DFT results

In the lab, unstrained NiFe (P4/mmm) shows a volume of 11.49 Å³/atom (diffraction). According to MACE-MPA-0 (machine-learned potential), L10 NiFe (P4/mmm, no. 123) (uniaxially strained by +3% along [001]) has a volume of 12 Å³/atom.
Experimentally, unstrained Li2ZrO3 (C2/c) has a smallest direct gap of 5.5 eV (powder, UV-vis diffuse reflectance). At the GLLB-SC level, monoclinic lithium zirconate (biaxially strained by +3% in the (001) plane) shows a calculated minimum direct band gap of 7.056 eV.